First-principles data

r²SCAN run on BaY3H5 (P4/nmm) finished: magnetic moment per atom = 0.0 μB per atom
PBE run on GdHO (F-43m, no. 216) finished: heat of formation = -2.2 eV per atom
r²SCAN run on RbBaCl3 (R-3) finished: magnetic moment per atom = 0.0 μB per atom
r²SCAN run on KSr2ScSe4 (C2/m) finished: magnetic moment per atom = 0.0 μB per atom
r²SCAN run on Ti4Se5 (P-1), no spin finished: theoretical energy gap = 0.0 eV
HSE06 run on OsMg2H4 (Cmcm, no. 63) finished: theoretical energy gap = 2.3 eV
r²SCAN+rVV10 run on AuLiI3Cl (Pc, no. 7), ISPIN = 1 finished: V/N = 31 Å³/atom
r²SCAN run on MgLiSbO4 (Imma, no. 74) finished: calculated density = 4.64 g/cm^3, signed distance to the hull of all other phases (positive above) = 60 meV per atom, cohesion energy = 4.58 eV per atom
rev-vdW-DF2 run on AgTi2H2 (I4/mmm, no. 139) finished: magnetic moment per atom = 0.0 μB per atom
r²SCAN+D3 run on Br (Cmcm) finished: V/N = 32 Å³/atom [experimental value: Br (Cmce): volume = 33.99 Å³/atom (250 K, diffraction)]
r²SCAN run on Al2CaSi2O8 (P-3c1, no. 165) finished: heat of formation = -3.2 eV per atom [experimental value: Al2CaSi2O8 (anorthite, P-1): formation enthalpy = -1012.5 kcal/mol (298 K)]
r²SCAN+U run on MnNa2OF4 (Immm, no. 71) finished: calculated density = 2.85 g/cm^3, signed distance to the hull of all other phases (positive above) = 91 meV per atom
r²SCAN run on TaLiSiO5 (Cc, no. 9) finished: calculated density = 5.13 g/cm^3, signed distance to the hull of all other phases (positive above) = 11 meV per atom, cohesion energy = 6.53 eV per atom
r²SCAN run on RhSi3P3 (R3m) finished: heat of formation = -0.4 eV per atom
r²SCAN run on Zr6TcSb2 (P-62m) finished: magnetic moment per atom = 0.1 μB per atom
PBE run on In2Au (P-3m1, no. 164) finished: V/N = 28 Å³/atom [experimental value: In2Au (Fm-3m): volume = 22.91 Å³/atom (diffraction)]
r²SCAN run on Zr3Ba3O6N2 (P4/mmm, no. 123) finished: magnetic moment per atom = 0.0 μB per atom
PBE run on MnF4 (I41md) finished: heat of formation = -2.2 eV per atom [experimental value: MnF4 (phase not stated): formation enthalpy = -1108 kJ/mol (298 K)]
r²SCAN run on In3La (Pm-3m, no. 221) finished: calculated density = 7.41 g/cm^3, signed distance to the hull of all other phases (positive above) = 10 meV per atom, cohesion energy = 3.37 eV per atom, DOS(E_F) = 0.58 per eV per atom
PBE run on ReO3-type MoO3 (Pm-3m, no. 221), ISPIN = 1 finished: heat of formation = -1.8 eV per atom [experimental value: MoO3 (Pnma): formation enthalpy = -745.3 kJ/mol (298 K, Kubaschewski thermochemical tables)]
r²SCAN run on GaRh2NpSi (P4/nmm, no. 129) finished: V/N = 17 Å³/atom
r²SCAN+U run on CuGaCr4O8 (F-43m) finished: magnetic moment per atom = 0.0 μB per atom
r²SCAN run on rock-salt CsF (Fm-3m, no. 225) finished: calculated density = 4.64 g/cm^3, cohesion energy = 3.64 eV per atom [experimental value: density = 4.638 g/cm³, cohesive energy = 3.56 eV per atom]
HSE06 with spin-orbit coupling run on Lu3Zn2P3S2 (R3m) finished: offset of the lowest direct bandgap above the fundamental bandgap (HSE06 hybrid functional with spin–orbit interaction) = 1.35 eV, decrease in the HSE06 bandgap on including SOC = 0.05 eV
optB88-vdW run on BaTl2Te2 (R-3m, no. 166) finished: magnetic moment per atom = 0.0 μB per atom
DD-r²SCANH run on MgK2Cl2F2 (I4/mmm, no. 139) finished: theoretical energy gap = 9.7 eV
r²SCAN run on Pt4Co5H (I-4m2, no. 119) finished: magnetic moment per atom = 1.1 μB per atom
r²SCAN+U run on epsilon-FeO2H (Pmn2_1, no. 31) finished: magnetic moment per atom = 0.0 μB per atom
r²SCAN run on Be5ZnN4 (P6_3mc, no. 186) finished: calculated density = 3.70 g/cm^3, signed distance to the hull of all other phases (positive above) = 56 meV per atom, cohesion energy = 4.93 eV per atom
r²SCAN+rVV10 run on HfGeF8 (Cccm, no. 66) finished: bulk modulus B_0 = 44 GPa
r²SCAN+U+rVV10 run on CoAgNI3 (P-31m, no. 162) finished: calculated density = 4.17 g/cm^3
r²SCAN run on FeLa2Sb4 (P-4m2, no. 115) finished: V/N = 29 Å³/atom